{"compound": "Sr3Ni2As4", "space_group": "C2/c", "method": "GGA-PBE", "mean atomic volume [Å³ per atom]": 25.4}
{"compound": "carborundum (SiC)", "space_group": "P3m1", "method": "DFT-LDA", "mean atomic volume [Å³ per atom]": 10.2, "experiment": "SiC (R3m): volume = 10.36 Å³/atom (diffraction)"}
{"compound": "BaPbW2O8", "space_group": "I-4", "method": "PET-MAD-S 1.6 (machine-learned potential)", "mean atomic volume [Å³ per atom]": 15.9}
{"compound": "Li2IrGa", "space_group": "F-43m", "method": "optB86b-vdW", "mean atomic volume [Å³ per atom]": 13.3, "experiment": "Li2IrGa (Fm-3m): volume = 13.77 Å³/atom (diffraction)"}
{"compound": "ScInAlN3", "space_group": "P3m1", "method": "MACE-MPA-0+D3(BJ) (machine-learned potential)", "mean atomic volume [Å³ per atom]": 10.7}
{"compound": "CdSc2SnO6", "space_group": "P-6m2", "system": "pressurized to 6 GPa", "method": "MACE-MPA-0 (machine-learned potential)", "mean atomic volume [Å³ per atom]": 13.0}
{"compound": "ScB2N3", "space_group": "P63/mmc", "method": "rev-vdW-DF2", "mean atomic volume [Å³ per atom]": 11.3}
{"compound": "ZrMoCSi", "space_group": "R3m", "method": "PET-MAD-S 1.6 (machine-learned potential)", "mean atomic volume [Å³ per atom]": 14.5}
{"compound": "InSc3N4", "space_group": "Pmm2", "system": "+3% biaxial strain in the (001) plane", "method": "r²SCAN", "mean atomic volume [Å³ per atom]": 14.0}
{"compound": "indium metal (In)", "space_group": "R-3m", "method": "PET-OMAD-S (machine-learned potential)", "remark": "doubtful: it relaxed to a cell whose proportions differ from the given one's by over 8%", "mean atomic volume [Å³ per atom]": 25.6, "experiment": "In (I4/mmm): volume = 26.02 Å³/atom (diffraction)"}
{"compound": "Zr2Si6C5Ge3", "space_group": "P3m1", "method": "GGA-PBE", "mean atomic volume [Å³ per atom]": 14.8}
{"compound": "ordered Na0.5Li0.5Pd3", "space_group": "C2/m", "system": "(001) biaxial strain, ε = +2%", "method": "PET-OMat-S (machine-learned potential)", "mean atomic volume [Å³ per atom]": 15.7}
{"compound": "Pt2Ni2GeSi3", "space_group": "Pm", "system": "(001) biaxial strain, ε = +0.8%", "method": "GGA-PBEsol", "mean atomic volume [Å³ per atom]": 13.8}
{"compound": "nickel sulphide (NiS)", "space_group": "Fm-3m", "method": "BLYP", "mean atomic volume [Å³ per atom]": 14.3, "experiment": "NiS (R3m): volume = 13.96 Å³/atom (diffraction)"}
{"compound": "Pb2ZrNbO6", "space_group": "P4/mmm", "system": "under uniaxial strain of +3% in the [001] direction", "method": "GGA-PBE", "mean atomic volume [Å³ per atom]": 14.4}
{"compound": "LiPb2C4", "space_group": "Amm2", "method": "GGA-PBE", "mean atomic volume [Å³ per atom]": 21.6}
{"compound": "zinc-blende ZnS", "method": "LAK", "mean atomic volume [Å³ per atom]": 20.4, "experiment": "volume = 19.09 Å³/atom (diffraction)"}
{"compound": "TmNi9Si2", "space_group": "I41/amd", "method": "GGA-PBE", "mean atomic volume [Å³ per atom]": 12.1}
{"compound": "VMn3O8", "space_group": "Pmmm", "system": "(010) biaxial strain, ε = +1.5%", "method": "MACE-MPA-0 (machine-learned potential)", "mean atomic volume [Å³ per atom]": 10.3}
{"compound": "tetragonal lead(II) titanate", "system": "(001) biaxial strain, ε = -2%", "method": "GGA-PBE", "mean atomic volume [Å³ per atom]": 14.0, "experiment": "unstrained PbTiO3 (P4mm): volume = 12.62 Å³/atom (298 K, diffraction)"}
{"compound": "TaLiS2", "space_group": "P63/mmc", "method": "GGA-PBEsol", "mean atomic volume [Å³ per atom]": 18.4}
{"compound": "Cr3Ge", "space_group": "Pm-3m", "system": "(111) biaxial strain, ε = -1.5%", "method": "MACE-MPA-0 (machine-learned potential)", "mean atomic volume [Å³ per atom]": 12.1}
{"compound": "Cd4SeSTe2", "space_group": "Pm", "system": "(001) biaxial strain, ε = +1.2%", "method": "r²SCAN", "mean atomic volume [Å³ per atom]": 31.4}
{"compound": "ordered InAs0.5Sb0.5", "space_group": "P-4m2", "system": "(100) biaxial strain, ε = -2.25%", "method": "r²SCAN", "mean atomic volume [Å³ per atom]": 30.9}
{"compound": "wurtzite AlSb", "space_group": "P63mc", "method": "r2SCAN+D4", "mean atomic volume [Å³ per atom]": 29.3, "experiment": "AlSb (F-43m): volume = 28.86 Å³/atom (diffraction)"}
{"compound": "TiNbN2", "space_group": "P4/mmm", "method": "DFT-LDA", "mean atomic volume [Å³ per atom]": 9.9}
{"compound": "Ca7La", "space_group": "P-6m2", "system": "(0001) biaxial strain, ε = -2%", "method": "r²SCAN", "mean atomic volume [Å³ per atom]": 41.1}
{"compound": "LiMg14BiO16", "space_group": "P4/mmm", "system": "(001) biaxial strain, ε = -2%", "method": "PET-OMat-S (machine-learned potential)", "mean atomic volume [Å³ per atom]": 10.0}
{"compound": "CsCl-type RuGa", "method": "RPBE", "mean atomic volume [Å³ per atom]": 14.3, "experiment": "volume = 13.64 Å³/atom (diffraction)"}
{"compound": "calcium boride (CaB6)", "space_group": "Pm-3m", "method": "GGA-PBE", "mean atomic volume [Å³ per atom]": 10.2, "experiment": "volume = 10.21 Å³/atom (diffraction)"}
{"compound": "ZrTi2O6", "space_group": "C2", "system": "-0.75% biaxial strain in the (100) plane", "method": "rigid-ion Morse (force field)", "mean atomic volume [Å³ per atom]": 21.5}
{"compound": "MgZn2O3", "space_group": "Cm", "method": "rigid-ion Morse (force field)", "mean atomic volume [Å³ per atom]": 11.8}